DFT results

## CoCu5 (Cmmm, no. 65)
DFT (LDA) results
net moment: 0.18 μB per atom

## ZrCuGe (P4/nmm, no. 129)
SevenNet-l3i5 (machine-learned potential) results
energy of formation: -0.60 eV per atom

## Rb2NaAgTiSe4 (C222, no. 21)
DFT (r2SCAN) results
lattice constant a: 6.832 Å
lattice constant b: 13.72 Å
lattice constant c: 6.075 Å
density: 3.880 g/cm³
mean distance to the nearest neighbour: 2.751 Å
shortest distance from Se to its first shell of neighbours: 2.415 Å

## ordered In0.5Ga0.5Sb (R3m, no. 160)
DFT (r2SCAN) results
lowest optical phonon at the zone centre (negative if imaginary): 30.73 cm⁻¹
mean lattice thermal conductivity at 300 K: 11.56 W/(m K)
lattice thermal conductivity across the c axis at 300 K: 12.53 W/(m K)
mean lattice thermal conductivity at 300 K with a single isotope of each element: 11.68 W/(m K)
expt.: In0.5Ga0.5Sb (alloy, F-43m): thermal conductivity = 0.053 W/(cm K) (polycrystal, 300 K)

## Mg3Sc2Ru (P4/mmm, no. 123)
DFT (PBEsol) results
lowest optical phonon at the zone centre (negative if imaginary): 97.15 cm⁻¹
resistivity from phonons at 300 K (in the basal plane): 10.08 μΩ cm
resistivity from phonons at 300 K (along c): 8.910 μΩ cm
electron-phonon coupling constant λ: 0.222
electrons' mean free path at 300 K: 15.96 nm

## Sc6Li2CdGa3 (Immm)
DFT (PBEsol) results
volume: 19.0 Å³ per atom

## ordered Ta0.5Nb0.5Sb (Pmm2, no. 25)
PET-MAD-S 1.6 (machine-learned potential) results
shear modulus (Hill average): 53.88 GPa
Young's modulus (Hill average): 140.4 GPa
Poisson's ratio (Hill average): 0.303
longitudinal speed of sound in a polycrystal: 4.356 km/s
transverse speed of sound in a polycrystal: 2.316 km/s
elastic Debye temperature: 277.6 K

## Mg2Rh (P-3m1)
DFT (PBEsol) results
density of states within about 0.2 eV of the Fermi level: 0.449 states/eV per atom
shear modulus (Hill average): 30.93 GPa
Young's modulus (Hill average): 83.08 GPa
elastic constant C11: 161.9 GPa
elastic constant C12: 72.43 GPa
elastic constant C13: 40.53 GPa

## ordered PbSe0.5S0.25Te0.25 (Cm, no. 8)
GFN1-xTB (tight binding) results
lowest optical phonon at the zone centre (negative if imaginary): 25.51 cm⁻¹

## BaSrAuAs (F-43m, no. 216)
hybrid DFT (HSE06) results
energy of formation: -1.01 eV per atom

## Nb3MoRu2 (Cmmm, no. 65)
LAK results
remark: doubtful: it includes the strain energy of another functional's geometry
energy of formation: -0.26 eV per atom

## Mo4CuPt3 (Amm2)
DFT (r2SCAN) results
volume: 14.8 Å³ per atom

## ZnSnS2 (C2/m, no. 12)
HSEsol results
volume: 20.1 Å³ per atom

## Mg7Sn (P-6m2, no. 187)
PET-MAD-S 1.6 (machine-learned potential) results
energy of formation: -0.05 eV per atom

## Ta2Pb (I4/mmm, no. 139), -3.6% (110) biaxial strain
DFT (PBEsol) results
lowest optical phonon at the zone centre (negative if imaginary): 114.8 cm⁻¹

## ZrMn2As2 (I4/mmm, no. 139)
PBEsol+SOC results
net moment: 1.00 μB per atom

## CdIn2GeN4 (I-42m, no. 121)
PET-OMat-S (machine-learned potential) results
lowest optical phonon at the zone centre (negative if imaginary): 102.2 cm⁻¹

## BaScO3 (Pm-3m, no. 221)
vdW-DF-cx results
volume: 14.4 Å³ per atom

## BaSrCuAg (F-43m, no. 216), same cell size and shape as BaSrPdAg
WC results
density of states within about 0.2 eV of the Fermi level: 0.718 states/eV per atom
mean Fermi velocity: 5.047 10⁵ m/s

## Ba2ZrPdO6 (Fm-3m, no. 225)
hybrid DFT (HSE06) results
calculated smallest direct gap: 2.684 eV

## Ca3FeCu2O6 (C2/m, no. 12)
DFT (r2SCAN) results
density of states within about 0.4 eV of the Fermi level: 0.138 states/eV per atom
spin polarisation near the Fermi level: -13.78 %
largest spin moment on one atom: 2.797 μB

## CaCu4Zn2 (I4/mmm)
r2SCAN+SOC results
energy of formation: -0.13 eV per atom

## Tl2SCl4IBr (I4mm, no. 107)
DFT (LDA) results
remark: without LO-TO splitting
top optical phonon: 342 cm⁻¹

## Sc6YInO12 (R-3)
HSEsol results
bulk modulus: 186 GPa

## LiAg3ZrSe4 (P-43m, no. 215)
SevenNet-l3i5+D3(BJ) (machine-learned potential) results
remark: without LO-TO splitting
top optical phonon: 228 cm⁻¹

## SiS2 (Pna21)
DFT (r2SCAN) results
volume: 22.2 Å³ per atom
expt.: SiS2 (I-42d): volume = 21.34 Å³/atom (diffraction)

## TaW2Ti (Pm)
PET-OMAD-S (machine-learned potential) results
lowest optical phonon at the zone centre (negative if imaginary): 116.5 cm⁻¹

## LuPd2Sn (Fm-3m, no. 225)
MACE-MPA-0 (machine-learned potential) results
remark: without LO-TO splitting
top optical phonon: 133 cm⁻¹

## W5Ag (Cmmm, no. 65), +2% biaxial strain in (001), no Poisson relaxation
DFT (PBEsol) results
lowest optical phonon at the zone centre (negative if imaginary): -55.13 cm⁻¹

## Nb2CN (Pmma)
DFT (PBEsol) results
calculated band gap: 0.00 eV

## BaAuCuZn (R3m)
WC results
density of states within about 0.2 eV of the Fermi level: 0.523 states/eV per atom
mean Fermi velocity: 5.698 10⁵ m/s

## In2AlP2As (Cm, no. 8), 1 GPa
optB86b-vdW results
calculated band gap: 0.84 eV